Computed values

RbYCdAs2 (No. 36)
functional: PET-OMat-S (machine-learned potential)
atomic volume: 28 Å3/atom

InAl5N6 (No. 157), Sn substitutional on Al (Sn_{Al}) (site 1 of 2), substituted fraction x = 1/15
functional: MACE-MPA-0 (machine-learned potential)
substitution energy E_sub: 3.3 eV

Mo4S5SeTe2 (P3m1), neutral Te interstitial, 36-atom cell
functional: rev-vdW-DF2
maximum host-atom displacement: 1.479 Å

WMoSe2Te2 (P3m1), Cr substituting for W, 1 in 4
functional: SevenNet-l3i5 (machine-learned potential)
remark: doubtful: it includes the strain energy of another functional's geometry
substitution energy E_sub: 0.4 eV

Ni2PAs (P-6m2), (11-20) surface, 3.5 Å film
functional: r²SCAN
near-Fermi-level density of states (DOS, window half-width ≈ 0.2 eV): 0.492 states/eV per atom

Ir2P, film with its surfaces parallel to the (111) planes, about 10 Å thick, with cobalt in place of the outermost iridium
functional: r²SCAN
remark: doubtful
workfunction: 3.7 eV

C14 HfAl2 (P63/mmc), (10-10) surface, 13.5 Å film
functional: r²SCAN
γ_surf: 1.8 J m-2

rhombohedral Bi2Te3 (R-3m), sheet, 1 layer
functional: r²SCAN+D3(BJ)
cleaving energy: 0.3 J m-2

CoFe (R-3m), (10-10) surface, 5.7 Å film
functional: GGA-PBE
near-Fermi-level density of states (DOS, window half-width ≈ 0.2 eV): 1.072 states/eV per atom
degree of spin polarisation around EF: -68.33 %
max. atomic spin moment ms: 2.849 Bohr magnetons

tetragonal YOF (100) (No. 129), 7.6-Å-thick slab
functional: r²SCAN
EA: 1.0 eV

Zr5C2N3 (No. 166), Cl substitutional on C (Cl_{C}), substituted fraction x = 1/8
functional: GGA-PBE
near-Fermi-level density of states (DOS, window half-width ≈ 0.4 eV): 0.293 states/eV per atom

MgScGe2 (Amm2)
functional: GGA-PBE
near-Fermi-level density of states (DOS, window half-width ≈ 0.2 eV): 0.452 states/eV per atom
mean magnitude of the group velocity on the Fermi surface: 4.352 10⁵ m/s

Ta2V3CN4 (No. 139)
functional: GGA-PBEsol
near-Fermi-level density of states (DOS, window half-width ≈ 0.2 eV): 0.621 states/eV per atom

Sn, film with its surfaces parallel to the (110) planes, about 12 Å thick, with silicon in place of the outermost tin
functional: GGA-PBEsol
near-Fermi-level density of states (DOS, window half-width ≈ 0.2 eV): 0.700 states/eV per atom

Nb2CN (No. 164)
functional: SevenNet-l3i5 (machine-learned potential)
enthalpy of formation: -0.8 eV atom⁻¹

TaWS4 (No. 187), P substitutional on S (P_{S}) (next to 3 Ta), substituted fraction x = 1/16
functional: PET-MAD-S 1.6 (machine-learned potential)
remark: doubtful: it includes the strain energy of another functional's geometry
substitution energy E_sub: 2.0 eV

Zr2Ir (I4/mcm), Ag substituting for Ir, 1 in 8
functional: DFT-LDA
remark: doubtful: it includes the strain energy of another functional's geometry
substitution energy E_sub: 2.0 eV

InCr3O4Cl4 (No. 25), ultrathin sheet, 1 monolayer
functional: rVV10
total magnetic moment per atom: 0.8 μB per atom

Mn3Fe3Sb2P (No. 174)
functional: GGA-PBEsol
remark: doubtful: it relaxed to a cell whose proportions differ from the given one's by over 8%
calculated bandgap energy: 0.0 eV

Ba2TiSnO6 (No. 99)
functional: DFT-LDA
lattice parameter along the a axis: 5.650 Å
c-axis lattice parameter: 4.066 Å
theoretical density: 6.874 g/cc
average nearest-neighbor distance: 2.112 Å
average nearest-neighbor distance around Ba (CN = 12): 2.843 Å

InAl2As2P (No. 156), neutral In-on-P antisite (In_{P}), 54-atom host supercell
functional: r²SCAN+D3(BJ)
calculated energy separation between the highest filled and lowest empty states: 0.000 eV

ZnSiTe3 (R3m)
functional: DFT-LDA
remark: doubtful: it includes the strain energy of another functional's geometry
enthalpy of formation: 0.0 eV atom⁻¹

TaMo3S6Se2 (Pm)
functional: GFN1-xTB (tight binding)
G_Hill: 25.90 GPa
E_VRH: 66.86 GPa
isotropic Poisson ratio (VRH): 0.291

HfSnO4 (100) (No. 65), 10.1-Å-thick slab
functional: r²SCAN
EA: 5.9 eV

AgCuS (No. 63)
functional: revPBE+D3(BJ)
calculated smallest direct gap: 0.430 eV
measured: AgCuS (room-temperature orthorhombic (beta), Cmc21): band gap 1.25 eV (powder, 300 K, diffuse reflectance)

Y2HfSiO7 (Cm), neutral Hf interstitial, 33-atom cell, from the pure elements
functional: DFT-LDA
remark: doubtful: it includes the strain energy of another functional's geometry
ΔEf: 3.6 eV

ordered Sb2Se1.5Te1.5 (No. 12)
functional: GGA-PBE
remark: without LO-TO splitting
ω_max(Γ): 183 cm⁻¹

ordered Al0.75Ga0.25Te (No. 97)
functional: GGA-PBEsol
enthalpy of formation: -0.2 eV atom⁻¹

Al2PSb (P3m1)
functional: MACE-MPA-0 (machine-learned potential)
bulk modulus B0: 71 GPa

calcite-type GaBO3, neutral H interstitial (H_{i}), 40-atom supercell, referenced to the pure elements
functional: MACE-MPA-0 (machine-learned potential)
ΔEf: 0.4 eV

ordered Ge0.5Si0.5O2 (010) (No. 65), 9.2-Å-thick slab
functional: HSE06@PBE
calculated smallest direct gap: 3.949 eV

α-WSi2 (001), 7.8-Å-thick slab
functional: GGA-PBE
workfunction: 4.5 eV
measured: WSi2 (I4/mmm): work function 4.7 eV (approximate mid-value of reported values)